DFT results

DFT (PBEsol) gives orthorhombic In3P2As (Imm2) a density of 5.064 g/cm³, a mean distance to the nearest neighbour of 2.559 Å, a lattice constant a of 4.207 Å, a lattice constant b of 12.62 Å, a lattice constant c of 5.947 Å and a mean distance from the In site to its 4 nearest neighbours of 2.576 Å.
rVV10 gives trigonal SnGeSbGaS5 (P3m1) a density of 4.428 g/cm³, a mean distance to the nearest neighbour of 2.688 Å, a lattice constant a of 3.882 Å, a lattice constant c of 15.61 Å and a mean distance from the S site to its first shell of neighbours of 2.766 Å.
DFT (PBEsol) predicts that tetragonal C5SiN8 (I-4) has a density of 3.732 g/cm³, a mean distance to the nearest neighbour of 1.466 Å, a lattice constant a of 5.624 Å, a lattice constant c of 5.634 Å and a mean distance from the C site to its 4 nearest neighbours of 1.494 Å.
r2SCAN meta-GGA predicts that rhombohedral AlInO3 (R-3) has a density of 5.988 g/cm³, a mean distance to the nearest neighbour of 1.935 Å, a lattice constant a of 5.098 Å, a lattice constant c of 14.03 Å and a mean distance from the Al site to its 6 nearest neighbours of 1.930 Å.
DFT (PBE) predicts that ilmenite-type MgSnO3 has a density of 5.422 g/cm³, a mean distance to the nearest neighbour of 2.064 Å, a lattice constant a of 5.328 Å, a lattice constant c of 14.28 Å and a mean distance from the Sn site to its 6 nearest neighbours of 2.111 Å. Measurements on it find a = 5.25, c = 14.09 Å (ilmenite, X-ray diffraction).
DFT (PBE) gives rhombohedral In5B2Sb7 (R3m) a density of 5.506 g/cm³, a mean distance to the nearest neighbour of 2.627 Å, a lattice constant a of 4.426 Å, a lattice constant c of 77.23 Å and a mean distance from the B site to its 4 nearest neighbours of 2.550 Å.
DFT (PBEsol) predicts that trigonal Na2CoGeO4 (P-3m1) has a density of 4.043 g/cm³, a mean distance to the nearest neighbour of 2.012 Å, a lattice constant a of 2.984 Å, a lattice constant c of 12.87 Å and a mean distance from the Co site to its 6 nearest neighbours of 1.941 Å.
DFT (PBEsol) gives monoclinic SnZn3O4 (Cm) a density of 6.026 g/cm³, a mean distance to the nearest neighbour of 1.992 Å, a lattice constant a of 12.24 Å, a lattice constant b of 3.353 Å, a lattice constant c of 5.509 Å and a β of the conventional cell of 112.5 °.
DFT (PBE) predicts that anti-CdI2-type Ta2C has a density of 14.84 g/cm³, a mean distance to the nearest neighbour of 2.195 Å, a lattice constant a of 3.121 Å, a lattice constant c of 4.960 Å and a mean distance from the Ta site to its 3 nearest neighbours of 2.195 Å. Measurements on Ta2C (P-3m1) find a density of 15.1 g/cm³ (298 K) and a = 3.103, c = 4.938 Å (experimental value quoted from Bowman).
DFT (PBE) predicts that tetragonal K3PtO2 (P42/mnm) has a density of 4.077 g/cm³, a mean distance to the nearest neighbour of 2.339 Å, a lattice constant a of 6.272 Å, a lattice constant c of 7.131 Å and a mean distance from the K site to its first shell of neighbours of 2.785 Å.
r2SCAN meta-GGA gives ThPb3 (Pm-3m) a density of 12.09 g/cm³, a mean distance to the nearest neighbour of 3.461 Å, a lattice constant a of 4.895 Å and a mean distance from the Pb site to its 12 nearest neighbours of 3.461 Å. Experimentally, ThPb3 (Pm-3m) has a density of 12.38 g/cm³ (L12, 298 K, X-ray powder diffraction) and a = 4.856 Å (L12, 298 K, X-ray powder diffraction).
DFT (PBEsol) predicts that tetragonal BaMg4 (I4/mmm) has a density of 2.515 g/cm³, a mean distance to the nearest neighbour of 3.165 Å, a lattice constant a of 4.767 Å, a lattice constant c of 13.63 Å and a mean distance from the Mg site to its first shell of neighbours of 3.044 Å.
DFT (PBE) gives Pt5InSi (P4/mmm) a density of 16.29 g/cm³, a mean distance to the nearest neighbour of 2.570 Å, a lattice constant a of 3.993 Å, a lattice constant c of 7.148 Å and a mean distance from the Si site to its 8 nearest neighbours of 2.469 Å.
DFT (PBEsol) predicts that rhombohedral FeNi (R-3m) has a density of 8.822 g/cm³, a mean distance to the nearest neighbour of 2.473 Å, a lattice constant a of 2.473 Å, a lattice constant c of 12.21 Å and a mean distance from the Fe site to its 12 nearest neighbours of 2.480 Å. Experiment gives FeNi (tetrataenite, P4/mmm) a density of 8.28 g/cm³.
DFT (PBE) gives MgZn2O3 (P3m1) (P3m1 order with 17% unlike pairs) a density of 4.575 g/cm³, a mean distance to the nearest neighbour of 1.996 Å, a lattice constant a of 3.290 Å and a lattice constant c of 15.73 Å.
r2SCAN meta-GGA gives monoclinic ordered Ta0.5Nb0.5WSe4 (Pm) a density of 8.366 g/cm³, a mean distance to the nearest neighbour of 2.519 Å, a lattice constant a of 5.762 Å, a lattice constant b of 3.400 Å, a lattice constant c of 12.90 Å and a β of the conventional cell of 90.04 °.